r2SCAN predicts that a neutral Mg vacancy (site 1 of 3) in Mg3Cd3S5Se in Pm (24-atom cell) (remark: doubtful: the moment doesn't fit the electron count, so bands are partly filled on this k-mesh) has a total spin magnetic moment of the cell of 1.562 μ_B and a largest atomic spin magnetic moment of 0.408 μ_B.

HSE03 predicts that the Al2MoTi(010) surface in Imm2 (10.5 Å thick film) has a work function φ of 4.3 eV.

r2SCAN+D3(BJ) gives Pt3S3Te5Ti in Cm a near-Fermi-level density of states (DOS, window half-width ≈ 0.4 eV) of 0.230 states/eV per atom.

SCAN+rVV10 gives the Au2Pd6Pt(100) surface in C2/m (8.3 Å thick film) (remark: doubtful: it includes the strain energy of another functional's geometry) a surface energy of 2.0 J/m^2.

SOGGA gives the neutral oxygen vacancy (site 1 of 8) in HfNb2O8Ti in Pm (24-atom supercell, elemental reference states) (remark: doubtful: it includes the strain energy of another functional's geometry) a defect formation energy of 5.8 eV.

MS1 gives the CGaV2(10-10) surface in P63/mmc (12.6 Å thick film) a work function φ of 3.9 eV.

PBEsol predicts that the CoNi2(0001) surface in P-3m1 (18.0 Å thick film) has a work function φ of 5.0 eV.

r2SCAN predicts that Au4In3Sb in I4/mmm (remark: doubtful) has a near-Fermi-level density of states (DOS, window half-width ≈ 0.4 eV) of 0.316 states/eV per atom.

EV93 predicts that Co3PtSi8Ti2W2 in C2/m has a near-Fermi-level density of states (DOS, window half-width ≈ 0.4 eV) of 0.577 states/eV per atom.

r2SCAN predicts that Au2Ti in P4/nmm has a volume per atom of 17 Å³ per atom. Measurements on Au2Ti (I4/mmm) find a volume of 16.74 Å³/atom (diffraction).

PET-OMat-S (machine-learned potential) predicts that the (100) face of Mn2B (dimanganese boride) in I4/mcm (7.5 Å thick film) has a surface energy of 3.6 J/m^2.

PET-OMat-S (machine-learned potential) gives the neutral nickel vacancy in BNi6Sn2 in Fm-3m (36-atom supercell, elemental reference states) a defect formation energy of 0.9 eV.

PBEsol gives BaSi8Sr3 in P-3m1 a calculated E_gap of 0.0 eV.

HSE06 gives In3PdSc4 in P4/mmm (remark: doubtful: it includes the strain energy of another functional's geometry) an E_form of -0.6 eV/atom.

AM05+U predicts that Mn substituting for Si in Mg2SiO4 in Fd-3m (1 in 8) has a total spin magnetic moment of the cell of 3.002 μ_B and a largest atomic spin magnetic moment of 3.164 μ_B.

HSE06 gives the Ga2Sr2Zn(010) surface in C2/m (9.4 Å thick film) a work function φ of 3.1 eV.

r2SCAN predicts that the N6Sr(010) surface in Fddd (11.5 Å thick film) has an ionization potential of 5.8 eV.

PBEsol gives BiGa2In6 in C2/m a lattice parameter along the a axis of 10.70 Å, a cell length b of 4.694 Å, a lattice constant c of 9.766 Å, a theoretical density of 7.750 g/cc, an average nearest-neighbor distance of 3.109 Å and a cell angle beta (conventional cell) of 115.0 deg.

BEEF-vdW gives a (100) film of Ni4Pd4Rh (approximately 8 Å thick, indexed in the ordered unit cell, with Au on the outermost Ni sites) a work function φ of 5.3 eV.

r2SCAN predicts that a neutral nitrogen-on-scandium antisite in Ga2N4ScY in P2/m (32-atom supercell, elemental reference states) has a defect formation energy of 7.2 eV.

r2SCAN+D3(BJ) predicts that tellurium-site phosphorus (site 1 of 3) in Al4Ga4Se5Te3 in P3m1 (on 1 of 9 sublattice sites) (remark: doubtful: the moment doesn't fit the electron count, so bands are partly filled on this k-mesh) has a total spin magnetic moment of the cell of 0.778 μ_B and a largest atomic spin magnetic moment of 0.167 μ_B.

HSE06 gives the neutral titanium vacancy in C2Hf3N2Ti in P4/mmm (32-atom supercell, elemental reference states) (remark: doubtful: it includes the strain energy of another functional's geometry) a defect formation energy of 3.4 eV.

PBEsol gives the (11-20) surface of HgIn4As4Se in R3m (6.5 Å film) an ionization potential of 5.0 eV.

HSE12s predicts that Hf2S10SnTi2 in C2/m has a calculated E_gap of 1.3 eV.

SOGGA11 predicts that the neutral iodine vacancy (2-fold site) in BrI2PZn3 in Pm (28-atom supercell, elemental reference states) (remark: doubtful: it includes the strain energy of another functional's geometry) has a defect formation energy of 1.8 eV.

SevenNet-0 (machine-learned potential) gives F substituting for O (site 1 of 2) in Ir2CuO6 in P42/mnm (1 in 24) a ΔE_sub of -1.0 eV.

PBEsol predicts that ruthenium-site cobalt in RuO2 (ruthenium oxide) in P42/mnm (12.5% Co-doped) has a near-Fermi-level density of states (DOS, window half-width ≈ 0.4 eV) of 0.636 states/eV per atom.

PBEsol predicts that a (001) film of CrW (slab thickness ca. 13 Å, Miller indices {110} in the underlying cubic lattice, Mn substitution at the outermost Cr positions) (remark: doubtful) has a largest atomic spin magnetic moment of 0.321 μ_B.

optB88-vdW gives NiPtRu6W4 in P1 (remark: doubtful: it includes the strain energy of another functional's geometry) a mixing energy relative to W2Ru3Ni and W2Ru3Pt in the Cm structure of -1.662 meV atom⁻¹.

Stillinger-Weber (force field) predicts that Cd3Hg2S6Zn in P1 has a G_H of 31.76 GPa, a Hill-averaged Young's modulus of 81.88 GPa, a highest phonon frequency at q = 0 for the cell used in the calculation of 419.9 cm⁻¹, a mixing energy relative to Cd2HgS3 and Zn2HgS3 in the Cmc21 structure of 5.440 meV atom⁻¹, an isotropic Poisson ratio (VRH) of 0.289 and a polycrystalline longitudinal sound velocity of 4.321 km s⁻¹.

r2SCAN+rVV10 gives Pb substituting for Co in Ta2Co in I4/mcm (1 in 8) a ΔE_sub of 2.7 eV.

optPBE-vdW gives the AgIn2Sr(11-20) surface in R-3m (4.7 Å thick film) a near-Fermi-level density of states (DOS, window half-width ≈ 0.2 eV) of 1.038 states/eV per atom.